Computed values

triclinic Lu3AuO6 (P-1, triclinic)
functional: PBEsol
arithmetic mean of the Voigt and Reuss shear moduli: 71.82 GPa
Young's modulus (Voigt–Reuss–Hill average): 188.1 GPa
Poisson's ratio (Voigt–Reuss–Hill average): 0.309
polycrystalline longitudinal sound velocity: 4.933 km/s
polycrystalline transverse sound velocity: 2.592 km/s

Ca3CdO4 (Pm-3m)
functional: PBEsol
arithmetic mean of the Voigt and Reuss shear moduli: 73.61 GPa
Young's modulus (Voigt–Reuss–Hill average): 183.7 GPa
highest Γ-point phonon frequency of the simulation cell: 377.4 cm-1
ΔH_mix relative to CaO (Fm-3m) and CdO (Fm-3m): -12.48 meV per atom
Poisson's ratio (Voigt–Reuss–Hill average): 0.247
polycrystalline longitudinal sound velocity: 6.896 km/s

monoclinic Zn3Sn3Sb4P2 (Cm, monoclinic)
functional: MACE-MPA-0 (machine-learned potential)
arithmetic mean of the Voigt and Reuss shear moduli: 15.58 GPa
Young's modulus (Voigt–Reuss–Hill average): 41.96 GPa
highest Γ-point phonon frequency of the simulation cell: 323.7 cm-1
ΔH_mix relative to ZnSnP2 (R3m) and ZnSnSb2 (R3m): 17.36 meV per atom
Poisson's ratio (Voigt–Reuss–Hill average): 0.347
polycrystalline longitudinal sound velocity: 3.538 km/s

m-HfO2
functional: r2SCAN
arithmetic mean of the Voigt and Reuss shear moduli: 107.2 GPa
Young's modulus (Voigt–Reuss–Hill average): 275.4 GPa
Poisson's ratio (Voigt–Reuss–Hill average): 0.284
polycrystalline longitudinal sound velocity: 5.893 km/s
polycrystalline transverse sound velocity: 3.236 km/s
lab value: shear modulus 109.2 GPa (powder, sonic resonance at room temperature), Young's modulus 246 GPa (monoclinic, ceramic, 298 K); HfO2 (phase not stated): Poisson's ratio 0.2